When hexagonal Y4Sb2S3 [P-6m2, hexagonal] is calculated with DFT-r2SCAN, the volume is 27.6 Å3/atom.
When gamma-CuBr [F-43m] is calculated with DFT-PBE, the volume is 23.4 Å3/atom. In experiments on it, the volume is 23.03 Å³/atom (diffraction).
When monoclinic Ta-W-Mo compound TaWMo3 [Cm, monoclinic] is calculated with EAM (force field), the volume is 16.1 Å3/atom.
When tetragonal Sc2S2Se [I-4m2, tetragonal] is calculated with PET-OMat-S (machine-learned potential), the volume is 24.5 Å3/atom.